ZrGeO4 (P21/c) was studied in rigid-ion Morse (force field), where its incompressibility equals 264 GPa. Experiment gives ZrGeO4 (I41/a) a bulk modulus of 238 GPa (high-pressure angle-dispersive powder X-ray diffraction).
Within PET-OMAD-S (machine-learned potential), Li4Au2AlPb (No. 160) is found to have an incompressibility of 58 GPa.
TaW4N5 (P-6m2) was studied in PET-OMat-S (machine-learned potential), where its incompressibility equals 353 GPa.
TaSiC2 (No. 186) was studied in r2SCAN, where its incompressibility equals 209 GPa.
Within SevenNet-l3i5 (machine-learned potential), HfTiTa2N4 (No. 10) is found to have an incompressibility of 292 GPa.
Within MACE-MPA-0 (machine-learned potential), Ti3Zn (No. 221) is found to have an incompressibility of 102 GPa.
Within PBEsol, HfZrGe2O8 (No. 119) is found to have an incompressibility of 211 GPa.
WTi3Si2Ge2 (No. 6) was studied in MACE-MPA-0 (machine-learned potential) (remark: doubtful: it relaxed to a cell whose proportions differ from the given one's by over 8%), where its incompressibility equals 131 GPa.
Within MACE-MPA-0 (machine-learned potential), TaNb7N8 (No. 42) is found to have an incompressibility of 407 GPa.
Within PBE+D3(BJ), elemental sulfur (No. 221) is found to have an incompressibility of 93 GPa. As measured, S (orthorhombic, Fddd) has a bulk modulus of 7.7 GPa.
palladium was studied in r2SCAN, where its incompressibility equals 186 GPa. Measurements on it find a bulk modulus of 181 GPa.
TaMn6Al3As3 (No. 187) was studied in PET-OMat-S (machine-learned potential), where its incompressibility equals 127 GPa.
Within EAM (force field), NiCu2Al5 (No. 25) (remark: doubtful: it relaxed to a cell whose proportions differ from the given one's by over 8%) is found to have an incompressibility of 95 GPa.
Within PBE+D3(BJ), BiSbSe3 (No. 160) is found to have an incompressibility of 41 GPa.
Within PBEsol, HgZnS2 (P63mc) is found to have an incompressibility of 67 GPa.
Nb3V3S8 (No. 6) was studied in MACE-MPA-0 (machine-learned potential), where its incompressibility equals 71 GPa.
Within optB88-vdW, nickelous oxide (No. 225) (remark: doubtful) is found to have an incompressibility of 214 GPa. In the lab, it shows a bulk modulus of 205 GPa.
Within PET-OMat-S (machine-learned potential), HfVGa4 (No. 47) is found to have an incompressibility of 100 GPa.
Within PBE, rock-salt lead monosulfide is found to have an incompressibility of 53 GPa. In experiments on it, the bulk modulus is 59.3 GPa (galena, single crystal, 298 K, from single-crystal elastic constants).
SnSi5 (No. 119) was studied in PBEsol, where its incompressibility equals 82 GPa.
Na6LiCuS4 (No. 12) was studied in PET-MAD-S 1.6 (machine-learned potential), where its incompressibility equals 30 GPa.
InGaAl2P4 (No. 156) was studied in SevenNet-l3i5 (machine-learned potential), where its incompressibility equals 70 GPa.
Within LDA, Tl2SbBi (P4/mmm) is found to have an incompressibility of 49 GPa.
Within PET-OMAD-S (machine-learned potential), GaB2N3 (Imm2) is found to have an incompressibility of 291 GPa.
Within PBEsol, Na2AgAl3O6 (No. 15) is found to have an incompressibility of 147 GPa.
Within SevenNet-0 (machine-learned potential), RuNbO4 (No. 65) is found to have an incompressibility of 219 GPa.
Within PET-MAD-S 1.6 (machine-learned potential), BaY2Zr (No. 187) is found to have an incompressibility of 30 GPa.
ZrGe2SiO8 (No. 47) was studied in PBE, where its incompressibility equals 204 GPa.
Within PET-OMat-S (machine-learned potential), FeCoPt2 (Cmmm) is found to have an incompressibility of 136 GPa.
Within PET-MAD-S 1.6 (machine-learned potential), La2TiN2S2 (No. 187) is found to have an incompressibility of 104 GPa.
Within r2SCAN, InSc2N3 (No. 139) is found to have an incompressibility of 202 GPa.
Within PBE, wurtzite GaN (P63mc) (on the lattice of AlN) is found to have an incompressibility of 260 GPa. In the lab, GaN (wurtzite, P63mc) shows a bulk modulus of 187 GPa (bulk material, high-pressure X-ray diffraction).